| crystal | space group | case | method | calculated band gap [eV] | observed |
|---|---|---|---|---|---|
| TiTaWGa | F-43m | - | DFT-LDA | 0.00 | - |
| Zn<sub>2</sub>SiGeSe<sub>6</sub> | R3 | uniaxial strain ∥ [0001]: -1.5% | DD-r2SCANH | 1.05 | - |
| Sr<sub>2</sub>AuBi | Fm-3m | using the Sr<sub>2</sub>AuSb cell parameters | PBE0 | 1.14 | - |
| alpha-elemental nitrogen | Pa-3 | 4.5 GPa | rev-vdW-DF2 | 6.50 | N2 (Pa-3): optical gap = 8.5 eV (film, 6 K, VUV absorption) |
| TiCoGe | P63/mmc | on the lattice of MnCoGe | r2SCAN meta-GGA | 0.00 | - |
| Sn<sub>3</sub>SSe<sub>5</sub> | R3 | - | HSE06+D3(BJ) | 1.45 | Sn3SSe5 (alloy, P-3m1): optical gap = 1.41 eV (300 K, piezoreflectance) |
| Ag2CoSn | P63/mmc | - | HSE06 hybrid DFT | 0.00 | - |
| ScMg<sub>3</sub>AlO<sub>6</sub> | R3m | - | GW (G0W0 from PBEsol) | 5.55 | - |
| Ba<sub>2</sub>MgS<sub>2</sub>Cl<sub>2</sub> | I4/mmm | - | evGW0@r2SCAN | 4.32 | - |
| V<sub>6</sub>IrGe | Pm-3 | - | GGA-PBEsol | 0.00 | - |
| Hf<sub>2</sub>SnN | P6<sub>3</sub>/mmc | using the Hf<sub>2</sub>GeN cell parameters | HSE12s | 0.00 | - |
| SiGe | P3m1 | - | vdW-DF3-opt1 | 0.43 | Si0.5Ge0.5 (alloy, amorphous): optical gap = 1.43 eV (film, hydrogenated a-Si,Ge:H, about 50 at.% Ge, magnetron sputtered, Tauc plot) |
| SrZn2F6 | C2/m | - | HSE06 hybrid DFT | 6.85 | - |
| CuGaSn | F-43m | - | LDA (VWN) | 0.00 | - |
| BiSbSe2Te | P21/m | at 1 GPa | BEEF-vdW | 0.52 | BiSbSe2Te (phase not stated) at ambient pressure: band gap = 0.3 eV (single crystal, approximate, bulk gap of topological insulator) |
| MgO | Fm-3m | +4.5% shear strain between [001] and [110] | r2SCAN meta-GGA | 5.49 | unstrained MgO (rock-salt, Fm-3m): band gap = 7.8 eV (approximate) |
| Cs<sub>4</sub>TlCl<sub>5</sub> | I4 | - | r2SCAN meta-GGA | 4.67 | - |
| KAg2SbSe4 | I-42m | -1% biaxial strain in the (100) plane | HISS | 1.50 | - |
| SrCa<sub>3</sub>N<sub>2</sub>F<sub>2</sub> | R-3m | - | DD-r2SCANH | 3.56 | - |
| Rb<sub>2</sub>Pt | Fm-3m | using the Cs<sub>2</sub>Pt cell parameters | WC | 1.33 | - |
| zirconium(IV) selenide (ZrSe<sub>2</sub>) | P2<sub>1</sub>/m | using the ZrS<sub>2</sub> cell parameters | HISS | 1.15 | unstrained ZrSe2 (1T, P-3m1): band gap = 1.2 eV |
| MgRuSn | Pmmm | - | PBEsol+DMFT | 0.00 | - |
| KIF<sub>2</sub> | P6<sub>3</sub>/mmc | +3% equibiaxial strain in (10-10) | HSEsol | 2.80 | - |
| SnGeO<sub>4</sub> | Cmmm | - | HSE06 hybrid DFT | 3.06 | - |